{"compound": "Fe2Pt2PdNi", "space_group": "Cm", "method": "HSE12", "calculated band gap [eV]": 0.00}
{"compound": "Al3In2P5", "space_group": "C2", "system": "(1 0 0) face, 17.8-Å-thick slab", "method": "hybrid DFT (HSE06)", "calculated band gap [eV]": 1.80}
{"compound": "Np2OS", "space_group": "P4/mmm", "method": "MS-PBEl", "calculated band gap [eV]": 0.00}
{"compound": "NiO2Pt", "system": "(11-20)-oriented film, roughly 7 angstroms thick, using the ordered phase's crystallographic axes, outermost nickel atoms replaced by chromium", "method": "PBEsol+DMFT", "calculated band gap [eV]": 0.00}
{"compound": "Al3Se4Te2Tl3", "space_group": "Cm", "method": "GW (G0W0@HSE06)", "calculated band gap [eV]": 0.81}
{"compound": "ε-indium sulfide", "system": "(10-10) face, 3.8-Å-thick slab", "method": "DFT (r2SCAN)", "calculated band gap [eV]": 2.27, "expt.": "bulk In2S3 (I41/amd): band gap = 2.12 eV (powder, optical characterisation)"}
{"compound": "Sn2GeSe3", "space_group": "P3m1", "system": "(11-20) surface, 8.2 Å film", "method": "WC", "calculated band gap [eV]": 0.77}
{"compound": "SrTa2O6", "space_group": "P-31m", "system": "(11-20) surface, 5.3 Å film", "method": "hybrid DFT (HSE06)", "calculated band gap [eV]": 5.96, "expt.": "bulk SrTa2O6 (orthorhombic, Pnma): band gap = 4.4 eV"}
{"compound": "Fe4PdNi5", "space_group": "Pmmm", "system": "(110) surface, 6.1 Å film", "method": "hybrid DFT (HSE06)", "calculated band gap [eV]": 0.00}
{"compound": "Ba2Pb2Hf3ZrO12", "space_group": "P-4m2", "method": "SCAN", "calculated band gap [eV]": 3.32}
{"compound": "BiLaSe4Tl2", "space_group": "P2/m", "method": "DFT (r2SCAN)", "calculated band gap [eV]": 0.87}
{"compound": "F6MnNaRb2", "system": "(100)-oriented film, ca. 12 Å thick", "method": "HSE12", "calculated band gap [eV]": 4.42}
{"compound": "Nb6Ru7Ta", "space_group": "C2/m", "method": "hybrid DFT (HSE06)", "calculated band gap [eV]": 0.00}
{"compound": "Ga5Sr", "space_group": "P6/mmm", "system": "(11-20) face, 9.1-Å-thick slab", "method": "hybrid DFT (HSE06)", "calculated band gap [eV]": 0.00}
{"compound": "Au5Hf", "space_group": "C2/m", "system": "(1 0 0) face, 17.6-Å-thick slab", "method": "HSE12s", "calculated band gap [eV]": 0.00}
{"compound": "SrSeO4", "space_group": "I41/a", "method": "GW (G0W0@r2SCAN)", "calculated band gap [eV]": 7.03}